DFT results

When Sc2Ge2Te5 (P-3m1) (-1% uniaxial strain parallel to [1-100]) is calculated with PBEsol0, the calculated lowest direct bandgap is 1.674 eV.
When MgCdZn2O4 (Pm) (+3.6% uniaxial strain along [010]) is calculated with DFT (LDA), the calculated E_g is 0.66 eV.
When GaAl3P3As (Cm) (+2% biaxial strain in the (001) plane, other dimensions held) is calculated with DFT-PBEsol, the calculated lowest direct bandgap is 1.621 eV.
When Sb6Al2N7P (Cm) is calculated with PET-OMat-S (machine-learned potential), the formation energy from the elements is 0.14 eV/atom.
We ran PBE+D3(BJ) on MoVS2Se2 (P3m1) (-1.5% biaxial strain in the (0001) plane) and found that its (0001) out-of-plane strain is 0.681 %.
We ran MACE-MPA-0 (machine-learned potential) on InAgBrI (P3m1) (remark: doubtful: it includes the strain energy of another functional's geometry) and found that its formation energy from the elements is -0.48 eV/atom.
When CuBiO3 (R-3c) is calculated with SevenNet-0 (machine-learned potential), the elastic tensor component C44 is 39.59 GPa.
When Hf2Ti3VN6 (Cm) is calculated with PET-OMAD-S (machine-learned potential), the lowest zone-center optical phonon frequency (negative if imaginary) is 123.4 cm-1.
We ran mBJ on La2ScFeO6 (R-3) (remark: doubtful) and found that its effective mass of electrons is 2.47 mₑ.
We ran PET-OMAD-S+D3(BJ) (machine-learned potential) on W4S5Se3 (Pm) (+0.5% biaxial strain in the (001) plane) and found that its strain energy per atom is 0.794 meV atom⁻¹ and its average in-plane stress (tensile positive) is 1.446 GPa.
When SnGeSSe (Pmn21) is calculated with HSE06@PBE, the calculated E_g is 1.27 eV.
When Al5InN6 (P4/mmm) is calculated with DFT-r2SCAN, the length of lattice vector a is 2.961 angstrom, the lattice constant c is 12.52 angstrom, the density is 5.052 g/cm3 and the mean nearest-neighbor separation is 1.988 angstrom.
We ran LDA+U on Li2NiMn3O8 (R-3m) (+1% isotropic strain within the (0001) plane) (remark: not the ground state) and found that its net magnetic moment μ is 0.79 Bohr magnetons per atom. When unstrained LiNi0.5Mn1.5O4 (cation-ordered cubic spinel, P4332) is measured, the saturation moment per atom is 0.4571 μB (powder, 2 K, VSM magnetization isotherm).
We ran DFT-PBEsol on VSi5C6 (P-4m2) (pressurized to 7.5 GPa) and found that its length of lattice vector a is 3.057 angstrom, its lattice constant c is 13.05 angstrom, its density is 3.586 g/cm3, its mean nearest-neighbor separation is 1.869 angstrom, its shortest center-to-vertex distance in the V coordination polyhedron is 1.912 angstrom and its d_max from V to its first coordination shell is 1.912 angstrom.
When AgInBi (Imm2) (+1% uniaxial strain parallel to [010]) is calculated with PBE+D3(BJ) (remark: doubtful), the strain energy per atom is 0.222 meV atom⁻¹.
When TaVNb2O10 (P1) (-1.5% isotropic strain within the (010) plane) is calculated with DFT-PBE, the volume is 13.6 Å^3/atom.
When TiMoN2 (P-3m1) (at 7.5 GPa) is calculated with AM05, the DOS within ~0.2 eV of E_F is 0.247 states/eV per atom.
When Al8As7Sb (Pm) (+2.4% uniaxial strain along [010]) is calculated with MACE-MPA-0 (machine-learned potential), the volume is 24.3 Å^3/atom.
We ran PBE+D3(BJ) on copper(I) oxide (Pn-3m) (-0.75% uniaxial strain parallel to [001]) and found that its volume is 12.9 Å^3/atom. When unstrained Cu2O (Pn-3m) is measured, the volume is 12.97 Å³/atom (diffraction).
We ran MACE-MPA-0 (machine-learned potential) on IrPtAu2 (P-6m2) and found that its volume is 16.4 Å^3/atom.
We ran DFT-PBEsol on ordered Hf0.25Zr0.75N (R-3m) and found that its calculated E_g is 0.00 eV.
We ran DFT-PBEsol on FeB-type TiSi (Pnma) and found that its volume is 14.5 Å^3/atom.
When Mo2CrN3 (R32) is calculated with MACE-MPA-0 (machine-learned potential), the arithmetic mean of the Voigt and Reuss shear moduli is 163.1 GPa, the Young's modulus (Voigt–Reuss–Hill average) is 424.2 GPa, the total-energy difference E − E(ordered R-3) is 37.73 meV atom⁻¹, the ν_H is 0.300, the longitudinal sound speed in the polycrystalline material is 8.248 km s⁻¹ and the isotropic aggregate V_S is 4.407 km s⁻¹.
We ran DFT (LDA) on In2GaAlO6 (Cm) (+2% biaxial strain in the (001) plane) and found that its effective mass of electrons is 0.23 mₑ.